DFT results

Calculations on W2Mo2S2Te5Se (space group Cm) (biaxial ε∥ = -1.5%, (001) plane) with HSE06+D3 yield a computed minimum direct band gap of 1.526 eV, a total energy per atom referenced to zero strain of 6.076 meV/atom and an average in-plane stress (tensile positive) of -3.065 GPa.

With r²SCAN, we obtain for In3GaAl3P7 (space group R3m) (under biaxial strain of +2% in the (0001) plane, other dimensions fixed) a computed minimum direct band gap of 1.311 eV.

Calculations on Ga2Al3N5 (space group C2/m) with GW (G₀W₀@PBE) yield a computed minimum direct band gap of 4.175 eV. As measured, Ga2Al3N5 (alloy, P63mc) has a band gap of 5.0 eV (film, 10 K, band-edge photoluminescence peak).

Calculations on Cu2AuInTiSe4 (space group P-42m) with DSH yield a computed minimum direct band gap of 2.318 eV.